Calculated properties

Pb2ZnS2Se in I-4m2
functional: PET-OMAD-S (machine-learned potential)
V/N: 29.2 Å³/atom

CuO2 in Cmcm
functional: r2SCAN+D3(BJ)
V/N: 9.1 Å³/atom
measured: CuO2 (Fmmm): volume = 18.93 Å³/atom (diffraction)

NiCuIn in P3m1
functional: PBEsol
V/N: 13.9 Å³/atom

cubic BaMoO3, at p = 10 GPa
functional: PW91+U
V/N: 12.8 Å³/atom

Fe2Co2N in P4/mmm, at p = 7.5 GPa
functional: SevenNet-l3i5 (machine-learned potential)
V/N: 9.7 Å³/atom

Ba3GeO4 in Pm-3m
functional: MACE-MPA-0 (machine-learned potential)
V/N: 19.9 Å³/atom

zinc-blende InP in F-43m, -1.2% biaxial strain in the (001) plane
functional: SevenNet-l3i5+D3(BJ) (machine-learned potential)
V/N: 25.2 Å³/atom
measured: unstrained InP (F-43m): volume = 25.27 Å³/atom (diffraction)

Hf2SnO6 in Immm
functional: rSCAN
V/N: 10.7 Å³/atom

fluorite CdF2 in Fm-3m
functional: PBE+D3
V/N: 13.6 Å³/atom
measured: volume = 13.03 Å³/atom (diffraction)

Hf3ZrN4 in Cmmm
functional: PET-MAD-S 1.6 (machine-learned potential)
V/N: 11.8 Å³/atom

Sn5C4Ge in R3m, -1.5% biaxial strain parallel to (0001)
functional: rev-vdW-DF2
V/N: 18.1 Å³/atom

YMn3Hf3Ge6 in P6mm
functional: PET-OMat-S (machine-learned potential)
V/N: 17.8 Å³/atom

K2MoCl6 in Fm-3m
functional: LDA
V/N: 23.2 Å³/atom
measured: volume = 26.55 Å³/atom (diffraction)

PbZnSSe in P4/mmm, at 6 GPa
functional: SevenNet-l3i5 (machine-learned potential)
V/N: 21.7 Å³/atom

KO4I in I4_1/a
functional: PW91
V/N: 18.0 Å³/atom
measured: volume = 17.49 Å³/atom (diffraction)

SnOSe in Cm
functional: MACE-MPA-0 (machine-learned potential)
V/N: 20.9 Å³/atom